Formula, Space group, System, Functional, Result, experimental value
Al2VO5, No. 63, "double counting: following, kelvin: 600", PBEsol+DMFT at 600 K, magnetic-ion PDOS normalized to the total DOS at the poorer DMFT gap edge (0 when the gap is absent or determined by a wide band) 82 %, -
YCu2 (0 1 1) surface, No. 74, -, the study of adsorption in BEEF-vdW (on RPBE's structures), BEEF-vdW error estimate for E_ads(O) 0.34 eV, -
Ag3MnF7, No. 128, -, r2SCAN+rVV10, V/N 13.1 Å^3/atom, -
MnSc2O4, Fd-3m, -, HSE, "computed smallest direct band-gap energy Eg,dir 4.39 eV", -
ε-Cu3Sn, Pmmn, -, "r2SCAN, at 300 K with vibrations", equilibrium volume at room temperature (r2SCAN + phonons) 14.29 Å^3/atom, volume 14.05 Å³/atom (diffraction)
Hf2Be2Ga (2 0 1) surface, No. 127, -, r²SCAN, electron work function 4.14 eV, -
MnNi2, No. 71, -, r²SCAN, max. atomic moment 3.50 μ_B; magnetization 0.00 T; Fermi-level spin polarization magnitude 0.00 %, -
stannite Ag2CdGeSe4 (0 0 1) surface, -, -, "band alignment (HSE06, as a correction to r2SCAN+rVV10)", "lowest carrier injection barrier from GaAs calculated with the HSE06 hybrid functional -0.71 eV; HSE06 hole injection barrier from GaAs at the lowest-energy surface 0.13 eV; ΔEc relative to GaAs (HSE06, most stable surface) -0.71 eV", -
titanium monosulphide (TiS), No. 187, -, r²SCAN, elongation of the Wulff polyhedron 1; particle flatness (Wulff model) 1.01; weighted surface energy γ̄ (Wulff shape) 1.642 J/m²; 5 nm particle formation energy -1.459 eV atom⁻¹; sphericity Ψ of the equilibrium particle shape 0.95, -
RbCdCl3, Pnma, -, HSE06+D3, computed E_gap 5.15 eV, -
ZnGa2GeN4, No. 121, -, HSE06+D3, "computed smallest direct band-gap energy Eg,dir 3.16 eV; computed electronic band gap Eg with SOC included 3.16 eV; density 6.24 g/cm3; decomposition energy (negative if stable) 9 meV atom⁻¹", "ZnGa2GeN4 (alloy, P63mc): band gap 3.02 eV"
CaCu (1 0 1) surface, No. 62, -, r2SCAN+rVV10, γ_surf 0.83 J/m², -
SrGe7N10, No. 7, -, an optimally tuned hybrid with spin-orbit coupling, computed E_gap 4.18 eV, -
NbCd8Zn7Si16P32, No. 5, -, r²SCAN, E_f -0.30 eV atom⁻¹, -
HfNbC, No. 62, -, r²SCAN, V/N 15.2 Å^3/atom, -
PdCr2O6, No. 58, -, r²SCAN, shear modulus μ 88 GPa; E 226 GPa, -
Pd5CdP (1 1 2) surface, No. 123, slab: large, r²SCAN, E_ads of CO (r2SCAN) -2.031 eV, -
Ir2NbAl, P4/mmm, (101) surface, r²SCAN, γ_surf 2.85 J/m², -
C15 LaMg2 (3 3 1) surface, No. 227, -, r²SCAN, γ_surf 0.94 J/m², -
Ag2MgGeO4, No. 82, -, an optimally tuned hybrid (PBE-based), tuned fraction of short-range exact exchange 41.3 %; WF spread Ω for the orbital used to tune the hybrid 0.76 Å², -
HfTi3N (0 1 0) surface, No. 31, -, the study of adsorption in BEEF-vdW (on RPBE's structures), BEEF-vdW error estimate for E_ads(H) 0.09 eV, -
Ta4Fe3, P6/mmm, -, r2SCAN+rVV10, density 14.26 g/cm3; decomposition energy (negative if stable) 15 meV atom⁻¹; energy of cohesion 6.95 eV atom⁻¹; density of states at the Fermi level 0.69 per eV per atom, -
Ba3Ag11, No. 71, -, r²SCAN, shear modulus μ 19 GPa; E 51 GPa, -
HfTaSe4, C2/m, -, rev-vdW-DF2, V/N 23.1 Å^3/atom, -
Y2ZnS4, Fd-3m, -, r²SCAN, magnetic moment 0.00 μB/atom, -
pentasulfur hexanitride (N6S5), No. 15, point defect Cu_i, "the study of a defect (r2SCAN+rVV10, against HSE06's band edges)", "ΔHf of the defect at EF = E_VBM + Eg/2 in its most favorable growth limit 0.71 eV; formation energy of the interstitial with the Fermi level at midgap, referenced to the pure element 0.06 eV", -
Ta2Pd9Ag (1 1 3) surface, No. 123, -, r²SCAN, electron work function 4.91 eV, -
ordered In0.125Ga0.875Sb, No. 216, point defect Fe_Ga, "r2SCAN+rVV10, against HSE06's band edges", defect acceptor level above the valence band edge 0.24 eV; depth of the defect's deepest level from the nearer band edge 0.24 eV, -
GaV3O9, C2/c, -, HSE, magnetic moment 0.00 μB/atom, -
Sr3Fe2O5, Immm, -, r2SCAN+U, bulk modulus B0 108 GPa, -
spinel zinc indate, No. 227, -, HSEsol, E_f -1.65 eV atom⁻¹, -
MgCrO4, I41/a, -, r²SCAN, energy of the self-trapped electron level below the conduction band edge 1.02 eV; stabilization energy due to electron self-trapping 0.27 eV, -